Simulation summary

compound  space group  system  method  volume [Å³/atom]  expt.
CsRbGa2O4  I-4  -  LDA  16.4  -
N3Nb5Ta  Cm  -  r²SCAN  13.4  -
Y4SiSeS2  P2/m  -  r²SCAN  22.9  -
Au2Nb  P6/mmm  -  LDA  16.6  volume 16.89 Å³/atom (diffraction)
Pt3Pd2  P-3m1  -  EAM (force field)  14.9  -
xenon difluoride  I4/mmm  -  LDA  18.3  -
gold  R-3m  -  r²SCAN  17.6  Au (Fm-3m): volume 16.96 Å³/atom (diffraction)
Ga4P4SZn  R3m  under biaxial strain of +0.5% in the (11-20) plane  MACE-MPA-0 (machine-learned potential)  20.9  -
HfMo4TaW2  P4/mmm  -  r²SCAN  16.4  -
CdCu3  Pm-3m  -  optB88-vdW  14.2  -
Ba3S4Sn  Pmm2  2 GPa  HSE  29.9  -
In4NP2Sb  P3m1  -  HSE  25.0  -